Computed values

HISS predicts that HfTaCN (space group Pmma) (on the lattice of HfZrCN) has a calculated energy band gap of 0.00 eV.
HSEsol gives Bi$_{2}$Sb$_{2}$SeTe$_{5}$ (space group C2/m) a calculated energy band gap of 0.42 eV.
LDA gives YInGaAlN$_{4}$ (space group Pm) a calculated energy band gap of 1.25 eV.
HSEsol+SOC predicts that NbRh2Zn (space group Fm-3m) has a calculated energy band gap of 0.00 eV.
HSE06 gives TlIn$_{4}$Br$_{5}$ (space group Immm) a calculated energy band gap of 2.06 eV.
HSE06 gives Hf$_{2}$Ta$_{3}$Pt (space group R$\bar{3}$m) a calculated energy band gap of 0.00 eV.
r²SCAN+rVV10 gives InMoO$_{4}$F (space group C2/m) (ε_[001] = +1.5%, uniaxial) (remark: doubtful: it relaxed to a cell whose proportions differ from the given one's by over 8%) a calculated energy band gap of 4.39 eV.
DD-r²SCANH gives Rb2YGaBr6 (space group R-3) (on the lattice of Rb2ScGaBr6) a calculated energy band gap of 4.96 eV.
LDA predicts that Ag$_{2}$HgSnS$_{3}$Te (space group Cm) has a calculated energy band gap of 0.00 eV.
r2SCAN gives copper tantalum sulfide (space group P$\bar{4}$3m) a calculated energy band gap of 0.66 eV. As measured, Cu3TaS4 (P-43m) has a band gap of 2.83 eV (powder, optical spectroscopy).
HSE06 gives RuGe$_{2}$ (space group Pnnm) a calculated energy band gap of 0.00 eV.
PBEsol predicts that GdSiO (space group C2/m) (ε_[11$\bar{2}$0] = +1%, uniaxial) has a calculated energy band gap of 0.44 eV.
r2SCAN predicts that Cs$_{2}$TiF$_{4}$Cl$_{2}$ (space group C2/m) (P = 3 GPa) has a calculated energy band gap of 3.51 eV.
HSEsol predicts that HfTiO4 (space group P2/c) (on the lattice of HfZrO4) has a calculated energy band gap of 4.07 eV. As measured, HfTiO4 (orthorhombic, Pbcn) has an optical gap of 3.42 eV (nanostructure, nanocrystalline sputtered film, allowed indirect transition, optical transmission).
HSE12 gives ordered MgAl$_{2.5}$In$_{0.5}$ (space group C222) a calculated energy band gap of 0.00 eV.
LDA gives calcium thioaluminate (space group I422) (at the lattice parameters of SrAl$_{2}$S$_{4}$) a calculated energy band gap of 3.17 eV. In experiments on unstrained CaAl2S4 (Fddd), the band gap is 4.63 eV (single crystal, 300 K, optical energy gap).
GW (G0W0@PBE) gives In2IClBr4 (space group P1) a calculated energy band gap of 3.84 eV.
GLLB-SC gives YScGaN$_{3}$ (space group P3m1) (ε_[1$\bar{1}$00] = +1%, uniaxial) a calculated energy band gap of 2.31 eV.
MS2 predicts that Y$_{3}$PtAl$_{3}$Sn$_{2}$ (space group P$\bar{6}$2m) (at the lattice parameters of Y$_{3}$CoAl$_{3}$Sn$_{2}$) has a calculated energy band gap of 0.00 eV.
LDA gives Ga$_{4}$AlP$_{2}$As$_{3}$ (space group R3m) a calculated energy band gap of 0.86 eV.
evGW@r²SCAN predicts that Cu$_{2}$CdGeS$_{2}$Se$_{2}$ (space group Fmm2) has a calculated energy band gap of 0.70 eV.
r2SCAN predicts that PtCuAl$_{2}$ (space group Cmme) has a calculated energy band gap of 0.00 eV.
vdW-DF-C09 predicts that hexagonal close-packed iridium has a calculated energy band gap of 0.00 eV. As measured, Ir (fcc, Fm-3m) has a band gap of 0 eV (a metal, no gap).
B3PW91 predicts that ScAgTe$_{2}$ (space group P3m1) has a calculated energy band gap of 1.66 eV.
HISS predicts that Sr$_{3}$Bi$_{2}$Se$_{4}$Te$_{2}$ (space group R$\bar{3}$m) has a calculated energy band gap of 1.42 eV.
HSE06 predicts that LiZnBO$_{3}$ (space group P$\bar{1}$) has a calculated energy band gap of 5.67 eV.
HSEsol gives Na3MnH6 (space group No. 148) (-1.2% biaxial strain in the (11-20) plane) a calculated energy band gap of 2.31 eV.
PBEsol gives Ru$_{3}$IrGa$_{4}$ (space group Im$\bar{3}$m) a calculated energy band gap of 0.00 eV.
HLE16 gives NaBeAs (space group P-6m2) a calculated energy band gap of 1.48 eV.
HSE06 predicts that SrCu2O2 (space group I41/amd) (+1.5% biaxial strain in the (001) plane) has a calculated energy band gap of 3.32 eV. Measurements on SrCu2O2 (I41/amd) find an optical gap of 3.34 eV (at an unstated temperature, by spectroscopic ellipsometry, on a polycrystal).
HSE03 predicts that AuRh$_{3}$ (space group P$\bar{6}$m2) (at the lattice parameters of IrRh$_{3}$) has a calculated energy band gap of 0.00 eV.
HSEsol predicts that ordered Cs$_{1.5}$Rb$_{0.5}$S (space group P$\bar{4}$m2) (P = 0.5 GPa) has a calculated energy band gap of 2.77 eV.